{"formula": "ordered Hg0.5Zn0.5S", "sg": "P3m1", "xc": "PW91", "electron effective mass [electron masses]": 0.07}
{"formula": "rock-salt FLi", "observed": "band gap 13.6 eV (NaCl structure)", "xc": "PBEsol+D3(BJ)", "calculated band gap [eV]": 9.09}
{"formula": "Cl3Cs4F", "sg": "Pm-3m", "xc": "PET-OMAD-S (machine-learned potential)", "remark": "doubtful: the cell and its end members may not have kept one structure", "energy of mixing from CsF and CsCl in the Fm-3m structure [meV/atom]": 55.99}
{"formula": "ordered K0.25Li0.75Br", "sg": "Pm-3m", "xc": "PBE0@PBE", "calculated band gap [eV]": 6.13}
{"formula": "A-La2O3", "case": "under an applied pressure of 2.5 GPa", "xc": "PBEsol", "change in volume [%]": -2.026}
{"formula": "CaF2", "sg": "Fm-3m", "observed": "volume 13.58 Å³/atom (diffraction)", "xc": "optB88-vdW", "volume [Å³ per atom]": 13.7}
{"formula": "Al2NP", "sg": "R3m", "xc": "PBE", "lowest optical phonon at the zone centre (negative if imaginary) [cm⁻¹]": 151.6}
{"formula": "Ta3VC2", "sg": "P3m1", "xc": "PBEsol", "elastic constant C33 [GPa]": 491.1, "elastic constant C44 [GPa]": 115.0, "Drude plasma energy (mean over directions) [eV]": 2.645, "Drude plasma energy (in the basal plane) [eV]": 2.625, "resistivity times mean free path, ρλ (mean over directions) [10⁻¹⁶ Ω m²]": 30.14, "resistivity times mean free path, ρλ (in the basal plane) [10⁻¹⁶ Ω m²]": 28.91}
{"formula": "OZn", "sg": "F-43m", "case": "biaxially strained by -1% in the (001) plane", "observed": "unstrained OZn (P63mc): longitudinal speed of sound 6.4 km/s (300 K), transverse speed of sound 2945 m/s, or 2.945 km/s (single crystal, thickness shear mode); unstrained OZn (wurtzite, P63mc): Poisson's ratio 0.353 (Voigt average from measured single-crystal stiffnesses), Debye temperature 416 K (extrapolated to 0 K)", "xc": "PBEsol", "Poisson's ratio (Hill average)": 0.383, "longitudinal speed of sound in a polycrystal [km/s]": 5.901, "transverse speed of sound in a polycrystal [km/s]": 2.571, "elastic Debye temperature [K]": 380.6}
{"formula": "zinc-blende AsGa", "sg": "F-43m", "case": "-4.5% (111) biaxial strain, out-of-plane dimension fixed", "observed": "unstrained AsGa (zinc blende, F-43m): electron mass 0.067 m_e (0 K)", "xc": "PBEsol", "remark": "doubtful", "electron effective mass [electron masses]": 0.15}
{"formula": "CN2Nb2W", "sg": "P3m1", "xc": "PBEsol", "lowest optical phonon at the zone centre (negative if imaginary) [cm⁻¹]": 155.4}
{"formula": "AlPtTi2", "sg": "P3m1", "xc": "PBEsol", "elastic Debye temperature [K]": 364.3}
{"formula": "AgAuPd2Sn", "sg": "P3m1", "xc": "PET-MAD-S 1.6 (machine-learned potential)", "formation energy [eV per atom]": -0.17}
{"formula": "O3Sn2Zn", "sg": "P-3m1", "xc": "r²SCAN", "density [g/cm³]": 7.041, "mean distance to the nearest neighbour [Å]": 2.353, "lattice constant a [Å]": 3.294, "lattice constant c [Å]": 8.803, "mean distance from the Sn site to its 6 nearest neighbours [Å]": 2.513}
{"formula": "Heusler GaNi2Zr", "xc": "PBEsol", "density of states within about 0.2 eV of the Fermi level [states/eV per atom]": 0.790, "mean Fermi velocity [10⁵ m/s]": 3.219}
{"formula": "WMoCuAl5", "sg": "P4/mmm", "xc": "MACE-MPA-0 (machine-learned potential)", "formation energy [eV per atom]": -0.20}
{"formula": "AlB2-type YB2", "sg": "P6/mmm", "case": "at 6 GPa", "xc": "PBEsol", "density of states within about 0.2 eV of the Fermi level [states/eV per atom]": 0.333, "mean Fermi velocity [10⁵ m/s]": 5.930, "Drude plasma energy (mean over directions) [eV]": 5.355, "Drude plasma energy (in the basal plane) [eV]": 5.595, "Drude plasma energy (along c) [eV]": 4.841, "resistivity times mean free path, ρλ (mean over directions) [10⁻¹⁶ Ω m²]": 10.94}
{"formula": "ordered AlP0.5As0.5", "sg": "P3m1", "case": "biaxially strained by +1.2% in the (11-20) plane", "xc": "r²SCAN", "hole mass (harmonic mean over directions) [m_e]": 0.351, "energy relative to the unstrained cell [meV/atom]": 3.333, "mean in-plane stress, positive in tension [GPa]": 2.035}
{"formula": "Ge2SrZn2", "sg": "I4/mmm", "xc": "PBEsol", "remark": "without LO-TO splitting", "highest zone-center phonon [cm⁻¹]": 230}
{"formula": "SiTiC", "sg": "Cmmm", "xc": "PBEsol", "longitudinal speed of sound in a polycrystal [km/s]": 7.409, "transverse speed of sound in a polycrystal [km/s]": 3.028, "elastic Debye temperature [K]": 451.7}
{"formula": "AgScSe2", "sg": "P-3m1", "xc": "LDA", "hole mass (harmonic mean over directions) [m_e]": 0.230}
{"formula": "zinc-blende CdS", "sg": "F-43m", "case": "uniaxial [111] strain of +1.2%", "xc": "PBEsol", "energy relative to the unstrained cell [meV/atom]": 0.613, "uniaxial stress, positive in tension [GPa]": 0.842}
{"formula": "HfOs", "sg": "Pm-3m", "xc": "PBEsol", "remark": "without LO-TO splitting", "highest zone-center phonon [cm⁻¹]": 158}
{"formula": "alpha-W", "observed": "volume 15.85 Å³/atom (diffraction)", "xc": "PBEsol", "volume [Å³ per atom]": 15.7}
{"formula": "CdSe3Zn2", "sg": "I-4m2", "xc": "PBEsol", "remark": "without LO-TO splitting", "highest zone-center phonon [cm⁻¹]": 217}
{"formula": "Pt2Si", "sg": "I4/mmm", "case": "biaxially strained by +1% in the (001) plane", "observed": "Pt2Si (I4/mmm): resistivity 35.2 μΩ cm (film, 295 K, four-point probe)", "xc": "r²SCAN", "phonon-limited resistivity at 300 K [μΩ cm]": 4.7}
{"formula": "CaGaHSi", "sg": "P3m1", "xc": "PBE", "calculated smallest direct gap [eV]": 1.334}
{"formula": "defect chalcopyrite Al2HgSe4", "observed": "bulk modulus 66 GPa (defect chalcopyrite, second-order Birch-Murnaghan fit, high-pressure X-ray diffraction)", "xc": "LDA", "bulk modulus [GPa]": 41}
{"formula": "tetragonal InLiO2", "case": "biaxially strained by +2% in the (001) plane", "xc": "PBE+D3", "remark": "doubtful", "hole mass (harmonic mean over directions) [m_e]": 1.397}
{"formula": "NaS2Ti", "sg": "R-3m", "observed": "a = 3.469, c = 20.58 Å (diffraction)", "xc": "PBEsol", "lattice constant a [Å]": 3.475, "lattice constant c [Å]": 20.10, "density [g/cm³]": 3.200, "mean distance to the nearest neighbour [Å]": 2.540}
{"formula": "CaSe", "sg": "Fm-3m", "case": "on the lattice of PbSe", "observed": "unstrained CaSe (NaCl type, Fm-3m): band gap 3.85 eV (single crystal, 2 K, indirect, X conduction band to Γ valence band)", "xc": "HSE06@PBE", "calculated band gap [eV]": 3.35}
{"formula": "TiTa2Al", "sg": "P4/mmm", "xc": "PET-OMAD-S (machine-learned potential)", "remark": "without LO-TO splitting", "highest zone-center phonon [cm⁻¹]": 294}